Calculated properties

Formula, Space group, Case, measured, Theory, Remark, Result
HfTiGeSi₃, C2, -, -, GGA-PBEsol, without LO-TO splitting, highest-frequency Γ mode without LO–TO splitting 389 cm-1
RhZnAl₄, I4₁/amd, -, -, r²SCAN, -, ρ(300 K) 10.5 micro-ohm cm
MgLu₂SiO₆, I4/m, -, -, MS-PBEl, -, harmonic average of the effective mass of holes over crystal directions 2.152 m_0
Cu₂ZnSiS₂Te₂, C2, -1.5% biaxial strain in the (001) plane, -, SCAN+rVV10, -, calculated min. direct gap 1.067 eV
Ti2ZnSn, C2/m, -, -, GGA-PBEsol, -, average volume per atom 16.6 Å3/atom
Cu2SiS2Se, Imm2, -, -, PET-OMAD-S (machine-learned potential), -, ΔH_f -0.43 eV/atom
Zr₂RhGe, P2₁/m, -, -, HSEsol, -, average volume per atom 18.3 Å3/atom
D019 Fe3Sn, P63/mmc, +1% uniaxial strain along [1-100], -, r²SCAN, without LO-TO splitting, highest-frequency Γ mode without LO–TO splitting 266 cm-1
Ba₂ZnCu, P4/mmm, -, -, HSE, -, calculated band gap 0.00 eV
Nb5Cr, Cmmm, -3.6% biaxial strain in the (010) plane, -, r²SCAN, "doubtful: the average over energy may be far from the value at the Fermi level itself, and can even change the other way", D(E) averaged from about 0.2 eV below to about 0.2 eV above E_F 1.189 states/eV per atom
TiSiC₂, P6₃mc, -, -, r²SCAN, -, average volume per atom 11.7 Å3/atom
Ba₆ZrSe₈, Fm-3m, -, -, PET-OMAD-S+D3(BJ) (machine-learned potential), -, Poisson's ratio ν_H in the Hill approximation 0.267; longitudinal wave velocity of the polycrystalline aggregate 3.690 km/s; polycrystalline transverse sound velocity 2.079 km/s; Debye temperature (elastic) 212.0 K
Ga₄As₃Sb, Amm2, -, -, DFT-LDA, -, average volume per atom 23.6 Å3/atom
La₃ZnIn₂, P4/mmm, -, -, r²SCAN, -, "product of resistivity and electron mean free path in the ab plane 24.17 10⁻¹⁶ Ω m²; bulk resistivity × MFP, c direction 22.44 10⁻¹⁶ Ω m²; Poisson's ratio ν_H in the Hill approximation 0.282; longitudinal wave velocity of the polycrystalline aggregate 3.522 km/s; polycrystalline transverse sound velocity 1.942 km/s; Debye temperature (elastic) 208.6 K"
CaNb₂O₆, C2/m, -, CaNb2O6 (Pbcn): volume 12.41 Å³/atom (diffraction), PET-MAD-S 1.6 (machine-learned potential), -, average volume per atom 13.7 Å3/atom
MgAs₂O₆, P-31m, -, -, r2SCAN-L, -, electron effective mass m* 0.38 m_0